AlInLi2Te4 [No. 82] was studied in an optimally tuned hybrid with spin-orbit coupling, where its computed band gap equals 2.9 eV.
Within HSE06+D3, chalcopyrite InLiSe2 is found to have a net spin moment of 0.0 Bohr magnetons per atom.
Within r2SCAN+rVV10, AlTi4Zn3 [No. 47] is found to have a bulk modulus K of 118 GPa.
Ba16Se32Ti7Zr [No. 8] was studied in HSEsol, where its formation energy equals -1.9 eV/atom.
Within r2SCAN+rVV10, averaged at 300 K, GaSiO3 [C2/c] is found to have an average effective mass of holes of 3.48 mₑ.
BHfRh3(2 2 1) [No. 221] was studied in PBEsol, where its vacuum work function equals 4.6 eV.
The (100) surface of Tl2Mn3F8 [Cmmm] was studied in r2SCAN+U, where its ionisation energy equals 5.3 eV.
Within r2SCAN, Al4CGa24La8 [No. 12] (spin-paired calculation) is found to have a mass per unit volume of 6.45 g/cc, an atomization energy per atom of 3.79 eV/atom and a total density of states (TDOS) at E_F of 0.288 per eV per atom.
Within r2SCAN, B32GaY8 [No. 44] (spin-paired calculation) is found to have a V/N of 10 Å³/atom.
F3Mg3N [No. 221] was studied in QSGW with the vertex, where its QP energy gap at the vertex-corrected QSGW level equals 7.68 eV and its minimum direct band gap from QSGW with vertex corrections equals 7.68 eV.
AlCuSTe [No. 9] was studied in r2SCAN, where its formation energy equals -0.7 eV/atom.
Within HSE06, S2SeZn3 [No. 9] is found to have a formation energy of -0.9 eV/atom.
δ-NTi was studied in r2SCAN+rVV10, where its bulk modulus K equals 303 GPa. As measured, it has a bulk modulus of 288 GPa (rock salt (B1)).
As2C2TiV3 [No. 156] was studied in PBEsol, where its shear modulus of elasticity equals 138 GPa and its Young's modulus equals 340 GPa.
K2V3O8 [P4bm] was studied in r2SCAN (remark: the magnetic order is undecided), where its largest atomic magnetic moment equals 0.61 μB, its J_s equals 0.06 T and its energy gain of the FM state over the most stable alternative spin configuration equals 0.0 meV per magnetic atom. When K2V3O8 (P4bm) is measured, the ordered moment is 0.72 μB (single crystal, for V, 1.6 K, single-crystal neutron diffraction).
Within r2SCAN+rVV10, CsI4Y(1 0 0) [No. 15] is found to have a specific surface energy of 0.1 J/m².
Within the study of a defect in HSE06 (on r2SCAN's structures), a F substitutional on O in O4Rb2U [No. 139] is found to have a deepest defect level from the nearest band edge (HSE06) of 1.60 eV and an E_C − E_D of the dopant (HSE06) of 1.60 eV.
hcp Y(10-12) [No. 194] was studied in r2SCAN, where its vacuum work function equals 2.9 eV. When Y (P63/mmc) is measured, the work function is 3.1 eV (photoelectric measurement).
Within r2SCAN, N4ScZr3 [No. 65] is found to have a V/N of 12 Å³/atom.
Within r2SCAN, K4O12Zr5 [No. 164] is found to have a net spin moment of 0.0 Bohr magnetons per atom.
Within PBE0, Zr7TiV16O56 [R-3] is found to have a computed band gap of 4.7 eV.
A neutral missing Fe atom in FeIr7 [No. 225] (in the iron-rich limit) was studied in r2SCAN, where its ΔE_f equals 2.0 eV.
AlBiO3(0 0 1) [No. 54] was studied in r2SCAN, where its specific surface energy equals 0.7 J/m².
La6PdRh3 [No. 11] was studied in PBEsol, where its mass per unit volume equals 7.46 g/cc, its ΔE vs. competing phases equals 48 meV per atom and its total density of states (TDOS) at E_F equals 0.80 per eV per atom.